Calculated properties

| compound | symmetry | case | method | remark | result | expt. |
|---|---|---|---|---|---|---|
| Lu2Si2O7 (lutetium pyrosilicate) | C2/m, No. 12 | - | HISS | - | calculated largest spacing between adjacent energy levels near the Fermi level 7.466 eV; calculated ε(lowest unoccupied) − ε(highest occupied) 7.466 eV | optical gap = 7.15 eV (10 K, exciton peak in synchrotron VUV luminescence excitation) |
| Al2O3 (aluminum oxide) | Pbcn, No. 60 | substitutional vanadium impurity at the Al site, dopant: V, 12.5% | TASK | doubtful | calculated largest spacing between adjacent energy levels near the Fermi level 2.437 eV | undoped Al2O3 (phase not stated): band gap = 9.2 eV |
| BaSi2-type barium digermanide | - | - | HSE06 hybrid DFT | - | calculated largest spacing between adjacent energy levels near the Fermi level 1.109 eV; calculated ε(lowest unoccupied) − ε(highest occupied) 1.109 eV | band gap = 1.0 eV (orthorhombic) |
| fergusonite yttrium tantalate | C2/c, No. 15 | substitutional Cr impurity at the Y site (Cr_Y), site fraction 1/4 | DFT (PBEsol) | - | calculated largest spacing between adjacent energy levels near the Fermi level 1.436 eV; calculated ε(lowest unoccupied) − ε(highest occupied) 1.436 eV | undoped YTaO4 (C2/c): band gap = 5.0 eV (transmittance) |